We ran DFT (PBE) on cubic perovskite BaO$_3$Zr ((001)-plane biaxial strain: -2.25%) and found that its atomic volume is 15 Å^3/atom. When unstrained BaO3Zr (Pm-3m) is measured, the volume is 14.73 Å³/atom (diffraction).
We ran PBE0@PBE on HLiO (P2$_1$/m) and found that its calculated minimum direct energy gap is 7.327 eV.
We ran DFT (PBEsol) on half-Heusler AuMgSn and found that its atomic volume is 22 Å^3/atom. Experiment gives AuMgSn (F-43m) a volume of 21.95 Å³/atom (diffraction).
We ran MACE-MPA-0 (machine-learned potential) on Ag$_3$Nb (Pm$\bar{3}$m) (in the VAg$_3$ lattice) and found that its lowest optical phonon frequency at Γ (imaginary shown as negative) is 99.25 1/cm.
We ran PBEsol+D3 on a nanosheet of CdI$_2$ and found that its hole effective mass m$_h$* harmonically averaged over directions is 0.619 mₑ and its average in-plane Young's modulus of the sheet is 29.00 N/m.
When cinnabar HgTe (pressurized to 4 GPa) is calculated with PW91, the lowest optical phonon frequency at Γ (imaginary shown as negative) is 50.61 1/cm.
When NbMoRuCo (Pmmm) is calculated with DFT (LDA), the DOS near E$_F$ (about ±0.2 eV) is 1.094 states/eV per atom and the ⟨v$_F$⟩ is 4.334 10⁵ m/s.
When GeO$_8$SiSn$_2$ (I$\bar{4}$) ((110)-plane biaxial strain: +1.6%) is calculated with rigid-ion Morse (force field), the E$_{strained}$ − E$_{unstrained}$ is 2.570 meV per atom and the half-trace of the in-plane stress tensor (compression negative) is 3.031 GPa.
We ran HSE06@PBE on H$_2$OSn$_2$ (C2/m) ((010)-plane biaxial strain: -1.5%) and found that its calculated minimum direct energy gap is 0.773 eV.
We ran HSE03 on InGa2AlAs4 (Cm) (on the lattice of InGa2AlP4) and found that its calculated bandgap energy is 1.4 eV.
We ran EAM (force field) on CoNi$_2$Pt (R$\bar{3}$m) and found that its atomic volume is 12 Å^3/atom.
We ran rigid-ion Morse (force field) on AlO$_3$Sc (R32) ((0001)-plane biaxial strain: -2%) and found that its atomic volume is 10 Å^3/atom. Experiment gives unstrained AlO3Sc (Pnma) a volume of 9.30 Å³/atom (diffraction).